First-principles data

Task: estimate the rVV10 result for tungsten vanadium telluride (WVTe$_4$) (space group No. 38).
Answer: highest spin moment of any atom 1.019 μB

Q: What does HSE06 give for ZrVSi$_2$O$_7$ (space group No. 5)?
A: The highest spin moment of any atom is 2.421 μB.

Q: What does HSE06 give for sodium terbium oxide (NaTbO$_2$) (space group No. 141) (+0.5% equibiaxial strain in (001))?
A: The highest spin moment of any atom is 5.883 μB.

Q: What does PBEsol give for the Fe-Co compound FeCo (space group No. 38) (remark: doubtful: the cells may be in different spin or electronic states, so their differences needn't come from the stated change)?
A: The highest spin moment of any atom is 1.492 μB.
Experimentally, FeCo (CuZn type, Pm-3m) has an ordered moment of 3 μB (for Fe, ordered state).

Task: estimate the HISS result for Na2LiMoF6 (space group Fm-3m).
Answer: highest spin moment of any atom 1.974 μB

Q: What does AM05+U+SOC give for barium zirconium manganese oxide (Ba$_2$ZrMnO$_6$) (space group No. 225) (remark: not the ground state)?
A: The highest spin moment of any atom is 3.089 μB and the magnitude of the largest atomic orbital magnetic moment is 0.023 μB.

Task: estimate the PBEsol result for sodium lithium molybdenum fluoride (NaLi$_2$MoF$_6$) (space group No. 148) ([0001] axis strained uniaxially by +3%).
Answer: highest spin moment of any atom 1.924 μB, ΔE vs. the undeformed cell 2.622 meV/atom and uniaxial tensile stress (negative in compression) 2.420 GPa

Q: What does HSE06 give for defect chalcopyrite MnGa$_2$S$_4$?
A: The highest spin moment of any atom is 4.482 μB.

Q: What does optB88-vdW+U give for VInAsF$_6$ (space group No. 143)?
A: The highest spin moment of any atom is 2.757 μB.

Task: estimate the LDA result for vanadium gallium fluoride (VGaF$_6$) (space group No. 148) (ε$_{biax}$ = +2.25% in the (0001) plane, all other strains zero) (remark: doubtful: it relaxed to a cell whose proportions differ from the given one's by over 8%).
Answer: highest spin moment of any atom 1.803 μB, ΔE vs. the undeformed cell 4.267 meV/atom and half-trace of the in-plane stress tensor (compression negative) 2.589 GPa

Q: What does rVV10 give for VSeBr (space group No. 11)?
A: The highest spin moment of any atom is 1.876 μB.

Task: estimate the MN15-L result for α-O.
Answer: highest spin moment of any atom 0.840 μB

Q: What does HSE06 give for CaRu$_2$S$_2$O$_4$ (space group No. 5) (remark: doubtful)?
A: The highest spin moment of any atom is 1.924 μB.

Task: estimate the r2SCAN result for iron gallium oxide (FeGaO$_3$) (space group No. 194) (remark: not the ground state).
Answer: highest spin moment of any atom 4.130 μB
As measured, FeGaO3 (Pna21) has an ordered moment of 3.9 μB (for Fe, Fe1 site).

Q: What does HISS give for lithium uranium oxide (Li$_3$UO$_4$) (space group No. 139) (+3% strain along the [100] axis, no transverse cell relaxation)?
A: The highest spin moment of any atom is 0.805 μB, the ΔE vs. the undeformed cell is 6.270 meV/atom and the uniaxial tensile stress (negative in compression) is 6.109 GPa.

Q: What does HSE06 give for K$_2$RuClBr$_5$ (space group No. 107)?
A: The highest spin moment of any atom is 1.540 μB.